Calculated properties

AgBa<sub>2</sub>O<sub>6</sub>Te (I4/m, No. 87) by r²SCAN → average volume per atom 14.8 A^3/atom
AlGe<sub>3</sub>Ti<sub>2</sub> (Amm2, No. 38), (113) facet by r²SCAN → specific surface energy 1.38 J/m2
As<sub>4</sub>BeSn<sub>2</sub>Zn (I-4, No. 82) by HSE → computed min. direct gap 1.15 eV
AlH<sub>6</sub>LiMg (P321, No. 150) by r²SCAN+rVV10 → phonon thermal conductivity κ<sub>ph</sub> in the direction where it is highest, from the Boltzmann equation with r2SCAN at 300 K 12.43 W/mK
FLa<sub>4</sub>N<sub>3</sub> (Pm-3m, No. 221) by GGA-PBEsol → 300 K nanowire resistivity for a square cross section 8 nm on a side 53.0 uOhm cm
CaY2O4 (Pnma) by PBE0 → E<sub>form</sub> -3.47 eV atom⁻¹
Cu<sub>2</sub>S<sub>2</sub>SiTe<sub>2</sub>Zn (C2, No. 5), (30-1) facet by r²SCAN+rVV10 → specific surface energy 0.57 J/m2
ZrV2O4 (Cmmm) by r²SCAN+U → E<sub>form</sub> -2.70 eV atom⁻¹
Co<sub>4</sub>La<sub>8</sub>Sr (I4/m, No. 87) by r²SCAN, for the best-conducting or the mean polarisation → energy of the first plasmon for the polarisation of highest conductivity or averaged over polarisations 9.54 eV
Fe<sub>4</sub>GaMn (P-1, No. 2), (1-22) facet by r²SCAN → specific surface energy 2.03 J/m2
Fe<sub>5</sub>Ni<sub>3</sub> (P4/mmm, No. 123) by r²SCAN → width of the hyperbolic energy window 0.00 eV, chroma C* 1, lightness in CIE L*a*b* colour space 81, a* -1, b* value 0.0, minimum plasma energy over polarizations 6.00 eV
InAsO3 (Pnma), temperature: 300 by Boltzmann equation in PET-MAD, on a structure that the potential relaxed and DFT didn't → κ<sub>C</sub>/(κ<sub>P</sub> + κ<sub>C</sub>) at 300 K (phonon BTE, ML potential) 4.09 %, four-phonon scattering fraction for heat-carrying phonons at 300 K (BTE, MLIP) 2.9 %, Λ<sub>50</sub> at 300 K (phonon BTE, MLIP) 38.4 nm, κ<sub>lat</sub> (a axis, 300 K, MLIP-BTE) 7.91 W/mK, κ<sub>ph</sub>,b (300 K, MLIP + BTE) 9.59 W/mK, c-axis lattice thermal conductivity at 300 K from the Boltzmann transport equation with a machine-learned potential 9.82 W/mK
Sn<sub>3</sub>ZnZr<sub>5</sub> (P6<sub>3</sub>/mcm, No. 193), (11-20) facet by r²SCAN → specific surface energy 1.67 J/m2
N<sub>4</sub>SiSnZn<sub>2</sub> (Pmn2<sub>1</sub>, No. 31) by Boltzmann equation in the hybrid HSE06 → wave-like tunneling fraction of κ<sub>L</sub> at 300 K from the Boltzmann transport equation with HSE06 0.38 %, ratio of maximum to minimum directional lattice thermal conductivity at 300 K from the Boltzmann transport equation with HSE06 1.26, lattice thermal conductivity along the least conductive direction at 300 K (BTE, HSE06) 34.57 W/mK, average phonon linewidth-to-frequency ratio at 300 K from the Boltzmann transport equation with HSE06 0.68 %, orientation-averaged phonon thermal conductivity at 300 K calculated with the HSE06 hybrid functional 40.0 W/mK
zinc gallate (Fd-3m, No. 227), temperature: 300 by Boltzmann equation in PET-MAD, on a structure that the potential relaxed and DFT didn't → κ<sub>C</sub>/(κ<sub>P</sub> + κ<sub>C</sub>) at 300 K (phonon BTE, ML potential) 4.00 %, four-phonon scattering fraction for heat-carrying phonons at 300 K (BTE, MLIP) 4.0 %, Λ<sub>50</sub> at 300 K (phonon BTE, MLIP) 114.0 nm, κ<sub>lat</sub> (a axis, 300 K, MLIP-BTE) 21.10 W/mK, κ<sub>ph</sub>,b (300 K, MLIP + BTE) 21.10 W/mK, c-axis lattice thermal conductivity at 300 K from the Boltzmann transport equation with a machine-learned potential 21.10 W/mK [lab value: thermal conductivity 22.1 W/(m K) (spinel, single crystal, 298 K), thermal conductivity 22.1 W/(m K) (single crystal, 295 K, laser flash diffusivity)]
AsMnNi<sub>6</sub> (Fm-3m, No. 225) by r²SCAN+rVV10 → volumetric mass density 9.02 g/cm3, signed distance to the hull of all other phases (positive above) 50 meV/atom, atomization energy per atom 4.65 eV atom⁻¹, density of states at the Fermi energy 0.55 per eV per atom
aluminum arsenide, temperature: 300, mass of: Al, mass: 74.9 by Boltzmann equation in r²SCAN, with Al's mass set to 74.9 → share of κ<sub>lat</sub> due to interband phonon tunnelling at 300 K (r2SCAN, Boltzmann equation, mass substitution on one element) 0.00 %, Γ<sub>4ph</sub>/Γ<sub>total</sub> of heat-carrying phonons at 300 K (r2SCAN, BTE, mass of one element changed) 10.0 %, mean free path Λ<sub>50</sub> at which the normalized cumulative κ<sub>lat</sub> reaches 0.5 (r²SCAN BTE, one element's mass modified, T = 300 K) 197.0 nm, r2SCAN phonon thermal conductivity in the a direction at 300 K from Boltzmann transport theory with one element's mass artificially altered 50.45 W/mK, b-direction κ<sub>ph</sub> at 300 K from the Peierls–Boltzmann equation at the r²SCAN level, with one element assigned a different atomic mass 50.45 W/mK, phonon thermal conductivity in the c direction at 300 K from the BTE with r2SCAN force constants and one element assigned a different mass 50.45 W/mK
CaIr3B2 (P6/mmm) by r²SCAN → E<sub>form</sub> -0.65 eV atom⁻¹
In<sub>3</sub>Pt<sub>2</sub>Sc<sub>3</sub> (Cmcm, No. 63) by r²SCAN, from the optical spectrum → intraband plasma frequency 3.28 eV
L12 MnZn<sub>3</sub> by r²SCAN → E<sub>form</sub> -0.10 eV atom⁻¹
Ga<sub>4</sub>InSb<sub>5</sub> (Imm2, No. 44) by r²SCAN → shear modulus 32 GPa, Young's modulus E 79 GPa
AgGaMg<sub>2</sub>S<sub>4</sub> (I-42m, No. 121), (110) facet by r²SCAN → specific surface energy 0.59 J/m2
Ag<sub>6</sub>Ca<sub>3</sub>In<sub>5</sub> (Immm, No. 71) by isotropic Eliashberg theory in PBEsol → T<sub>c</sub> (isotropic Migdal–Eliashberg) 0.5 K
Sc<sub>2</sub>SeSi (I4<sub>1</sub>/amd, No. 141), temperature: 300, grain: 20 by r²SCAN+rVV10 (remark: without scattering by electrons; metallic, and in good metals electrons carry most of the heat; the lattice part leaves out scattering by electrons, so may be too high) → phonon thermal conductivity κ<sub>ph</sub> in the direction where it is highest, from the Boltzmann equation with r2SCAN at 300 K 26.50 W/mK, isotropic average of the lattice thermal conductivity tensor at 300 K without isotopic disorder (phonon Boltzmann equation, r2SCAN meta-GGA) 25.23 W/mK, r2SCAN phonon thermal conductivity in the a direction at 300 K from Boltzmann transport theory 26.50 W/mK, lattice contribution to the thermal conductivity along b at 300 K (Boltzmann transport, r2SCAN meta-GGA) 26.50 W/mK, lattice thermal conductivity along [001] at 300 K obtained by solving the BTE with r2SCAN force constants 18.37 W/mK